Calculated properties

1. monoclinic ZrO2 (001) surface (space group P2_1/c, monoclinic), d_slab = 10.4 Å: PBEsol calculated Eg 3.56 eV [measured: bulk ZrO2 (P21/c): band gap 5.5 eV]
2. rhombohedral Sr2F3Cl (space group R3m, rhombohedral): PBEsol+D3(BJ) calculated Eg 6.11 eV